r²SCAN predicts that tetragonal CoNi2GeH (P4/mmm) has an average volume per atom of 9.2 Å³ per atom.

r²SCAN gives trigonal Cs3Bi(PO4)2 (P-3m1) an average volume per atom of 18.4 Å³ per atom.

r²SCAN gives monoclinic NbMn2Pd8 (C2/m) an average volume per atom of 15.1 Å³ per atom.

r2SCAN+U predicts that Ce2I3Cl2 (C2/m) has an average volume per atom of 36.4 Å³ per atom.

r²SCAN gives orthorhombic RbLiZrS3 (Cmcm) an average volume per atom of 23.2 Å³ per atom.

r²SCAN predicts that Sc5Zr (P-62m) has an average volume per atom of 24.5 Å³ per atom.

r²SCAN gives tetragonal CaLa2Y2 (P4/mbm) an average volume per atom of 36.9 Å³ per atom.

r²SCAN predicts that tetragonal Sr2Ag3AuAl4 (P-4m2) has an average volume per atom of 21.8 Å³ per atom.

r²SCAN gives AgV4Se8 (F-43m) an average volume per atom of 21.3 Å³ per atom.

r²SCAN predicts that rhombohedral NiPd6Sb2 (R-3m) has an average volume per atom of 16.4 Å³ per atom.

r2SCAN+U+rVV10 predicts that Cs3RbMn2Cl8 (P-3m1) has an average volume per atom of 34.9 Å³ per atom.

r²SCAN gives orthorhombic CaMg3Au2 (Pmc21) an average volume per atom of 21.6 Å³ per atom.

r²SCAN gives monoclinic LaPd3Ga9 (C2/m) an average volume per atom of 17.1 Å³ per atom.

r²SCAN predicts that orthorhombic BaCu4Te3 (Cmcm) has an average volume per atom of 23.7 Å³ per atom.

r2SCAN+rVV10 predicts that triclinic C12H8O4 (P-1) has an average volume per atom of 10.5 Å³ per atom. Experimentally, it has a volume of 11.15 Å³/atom (diffraction).

r²SCAN gives tetragonal Sc3As (I-4) an average volume per atom of 21.3 Å³ per atom.

r2SCAN+U predicts that monoclinic chromium orthovanadate (CrVO4) (C2/m) has an average volume per atom of 11.3 Å³ per atom. Experiment gives CrVO4 (Cmcm) a volume of 11.38 Å³/atom (diffraction).

r²SCAN predicts that trigonal Tl2PdPt3S6 (P-3m1) has an average volume per atom of 21.8 Å³ per atom.

r2SCAN+rVV10 predicts that tetragonal SrLa5Te8 (I-4) has an average volume per atom of 32.6 Å³ per atom.

r2SCAN+U gives triclinic LaMnGeO5 (P-1) an average volume per atom of 12.8 Å³ per atom.

r²SCAN gives monoclinic Ba6Ag2O (P21/c) an average volume per atom of 40.4 Å³ per atom.

r2SCAN+rVV10 predicts that trigonal RbNaNbCl6 (P-31c) has an average volume per atom of 30.7 Å³ per atom.

r2SCAN+rVV10 predicts that KNa2PrCl6 (R3) has an average volume per atom of 28.3 Å³ per atom.

r2SCAN+rVV10 predicts that monoclinic Sr4GeBr4 (C2/m) has an average volume per atom of 35.5 Å³ per atom.